r²SCAN+rVV10 run on Cr2Sn2S5 in P-1 finished: volume = 20.7 Å³ per atom
r2SCAN meta-GGA run on Al3 Ca2 Mn1 in P6_3/mmc finished: volume = 21.0 Å³ per atom
r²SCAN+rVV10 run on ZrSn2Se6 in P-3m1 finished: volume = 26.1 Å³ per atom
r²SCAN+rVV10 run on Cr1 Hf1 O5 in I2_12_12_1 finished: volume = 15.0 Å³ per atom
r2SCAN meta-GGA run on B2 La1 Rh3 in P6/mmm finished: volume = 13.6 Å³ per atom; vs experimental value: volume 13.63 Å³/atom (diffraction)
r2SCAN meta-GGA run on Al1 H2 Mn8 Ti7 in P4/mmm finished: volume = 12.9 Å³ per atom
r2SCAN meta-GGA run on NiCuP in P-62m finished: volume = 11.8 Å³ per atom
r²SCAN+U run on Cl2 Cu1 in P2_1/c finished: volume = 20.1 Å³ per atom; vs experimental value: Cl2 Cu1 (C2/m): volume 21.92 Å³/atom (diffraction)
r2SCAN meta-GGA run on Fe3 Rh4 in C2/m finished: volume = 13.5 Å³ per atom
r2SCAN meta-GGA run on O6 Pb2 Ti1 Zr1 in P4mm finished: volume = 13.8 Å³ per atom
r2SCAN meta-GGA run on Hg3 Ir1 O6 in C2/c finished: volume = 14.4 Å³ per atom
DFT (PBEsol) run on Fe3 Nb2 Ru2 Sb5 Ti3 in Imm2 finished: volume = 17.8 Å³ per atom
r2SCAN meta-GGA run on Fe5 Si3 in Pbam finished: volume = 11.2 Å³ per atom; vs experimental value: Fe5 Si3 (P63/mcm): volume 11.58 Å³/atom (diffraction)
r²SCAN+rVV10 run on ZrO(CO3) in C2/m finished: volume = 12.2 Å³ per atom
r²SCAN+rVV10 run on Bi1 Nb1 O5 Sr1 in P2_1/c finished: volume = 16.0 Å³ per atom
r²SCAN+rVV10 run on SiO2 in P3121 finished: volume = 12.3 Å³ per atom; vs experimental value: volume 12.56 Å³/atom (diffraction)